FeVOF6 [Cmc21]
functional: r2SCAN+rVV10
largest atomic moment: 3.93 μB
magnetisation: 0.00 T
lead of parallel spins over the best other order: -151 meV per magnetic atom

ordered Na0.8Li0.2 [R-3m]
functional: r2SCAN
theoretical band gap: 0.00 eV

CaCeRhAs2 [P63mc]
functional: r2SCAN
density: 6.31 g/cm³
energy above competing phases: 66 meV/atom
cohesive energy: 4.68 eV/atom
states at Fermi level: 0.29 per eV per atom

half-Heusler TiPtGe [F-43m]
functional: PBE
energy of formation: -0.87 eV per atom

KSrFe2O6 [Fm-3m]
functional: r2SCAN
net moment: 0.78 μB per atom

LaAg3Fe4O12 [Im-3]
functional: r2SCAN
energy of formation: -1.40 eV per atom

AcPt3B [P4mm]
functional: PBE
volume: 17.8 Å³ per atom

HgCr2S4 [Fd-3m]
functional: r2SCAN+rVV10
volume: 19.2 Å³ per atom

Tl2TeCl6 [Fm-3m]
functional: r2SCAN
electronic permittivity by r2SCAN: 4.25

Ta2Si [I4/mcm]
functional: PBE
net moment: 0.00 μB per atom

TaSbO3 [F-43m]
functional: r2SCAN+D4
volume: 14.9 Å³ per atom

Nb4RuP [I422]
functional: r2SCAN
energy of formation: -0.52 eV per atom

NH4FeS2 [C2/m]
functional: r2SCAN+rVV10
density: 2.33 g/cm³
energy above competing phases: -40 meV/atom
cohesive energy: 3.63 eV/atom

Ni3Ti2O8 [C2/m]
functional: r2SCAN+U
net moment: 0.00 μB per atom

La5Os4Cu4Br2 [P-3m1]
functional: PBE
net moment: 0.00 μB per atom

Ca2ZnH6 [Fm-3m], gap: HSE06, wavelength: 589, thickness: 500
functional: r2SCAN with independent particles and HSE06's gap, where absorption reaches 1 per μm
photon energy at which absorption reaches 1 per μm: 2.48 eV

ScAlSe3 [C2/m]
functional: HSE06
theoretical least direct gap: 1.97 eV

Tl2InBSe6 [P1]
functional: r2SCAN+rVV10
volume: 27.0 Å³ per atom

LaPtH5 [Pmc21]
functional: r2SCAN
net moment: 0.00 μB per atom

Cs2MgScCl6 [P-6m2]
functional: HSE06
theoretical band gap: 1.58 eV

KNiVF5 [C2/m]
functional: r2SCAN+rVV10
density: 4.00 g/cm³
energy above competing phases: 132 meV/atom
cohesive energy: 4.67 eV/atom

CeBiThF4 [P63mc]
functional: r2SCAN+U
bulk modulus: 99 GPa

CsBSe3 [Cc]
functional: r2SCAN+rVV10
volume: 28.5 Å³ per atom
experimental value: CsBSe3 (P21/c): volume = 28.56 Å³/atom (diffraction)

Ca3MnSnTe2 [P4/nmm]
functional: r2SCAN
largest atomic moment: 4.14 μB
magnetisation: 0.00 T
lead of parallel spins over the best other order: -233 meV per magnetic atom

Cs6Cu3Cl10 [P1]
functional: r2SCAN+rVV10
energy of formation: -1.74 eV per atom

BaCa2P2 [P-3m1]
functional: diffusion Monte Carlo on cohesion (with LDA's fixed nodes, against r2SCAN)
correction by diffusion Monte Carlo to the cohesive energy: -0.11 eV per atom

K2NbO3F [I4mm]
functional: r2SCAN+rVV10
volume: 15.1 Å³ per atom

Cs2Mo6Te3S3 [P-62m]
functional: r2SCAN+rVV10
net moment: 0.00 μB per atom

RbZn2(BO3)F2 [R32]
functional: r2SCAN+rVV10
volume: 12.9 Å³ per atom

RbLu2F7 [Cmmm]
functional: r2SCAN
volume: 16.4 Å³ per atom

LiSO3F [C2/m]
functional: rev-vdW-DF2
step in the vacuum level across a free layer: 0.00 eV

TiFeGe [Pnma]
functional: r2SCAN
largest atomic moment: 2.49 μB
magnetisation: 0.55 T
size of the spin polarisation at Fermi level: 43 %
lead of parallel spins over the best other order: 44 meV per magnetic atom